Calculated properties

Ca3Rh8B6 [Fmmm]
functional: r2SCAN + spin-orbit coupling
remark: The undoped crystal's own electrons and holes change the coefficient by 10 μV/K or more up to 10²¹ per cm³ at 300 K, up to 10²¹ at 600 K and up to 10²¹ at 900 K, and the second set's often at heavier doping and lower temperature too. Those values, of which some even have their sign reversed, hang on the overlap, and on giving electrons and holes the same relaxation time. r2SCAN can close a real gap
undoped thermopower at 300 K with ∇T along a: -3 uV/K
undoped thermopower at 600 K with ∇T along a: -5 uV/K
undoped thermopower at 900 K with ∇T along a: -5 uV/K
intrinsic Seebeck coefficient along the b axis at 300 K: -3 uV/K
intrinsic Seebeck coefficient along the b axis at 600 K: -10 uV/K
intrinsic Seebeck coefficient along the b axis at 900 K: -14 uV/K

copper(I) azide (CuN3) [I41/amd, no. 141]
functional: r2SCAN+rVV10
E_form: 0.6 eV/atom
experimental value: formation enthalpy 281 kJ/mol